Calculated properties

crystal & symmetry & case & functional & remark & top zone-centre optical mode [1/cm] & lab value \\
\hline
ZnSiN2 (zinc silicon nitride) & P-6m2 & - & DFT (LDA) & without LO-TO splitting & 722 & - \\
Co2 Ni1 Te4 & Fd-3m & - & PET-OMat-S (machine-learned potential) & without LO-TO splitting & 234 & - \\
Au1 Co1 Mn2 P2 & Pmn21 & - & PET-OMat-S (machine-learned potential) & without LO-TO splitting & 414 & - \\
SiO2 (silica) & I41/amd & - & DFT-PBE & without LO-TO splitting & 900 & SiO2 (P42/mnm): highest zone-centre phonon = 966.2 cm⁻¹ (Raman) \\
Al1 H1 Pb1 Si1 & P3m1 & - & vdW-DF-cx & without LO-TO splitting & 1302 & - \\
LaLuO3 (lanthanum lutetium oxide) & P3m1 & +2.4% (0001) biaxial strain, out-of-plane dimension fixed & DFT-PBE & without LO-TO splitting & 508 & - \\
hexagonal rhenium diboride & P63/mmc & +2% [1-100] uniaxial strain & DFT-PBEsol & without LO-TO splitting & 795 & - \\
CsInHf2O6 & P4/mmm & - & DFT-PBE & without LO-TO splitting & 837 & - \\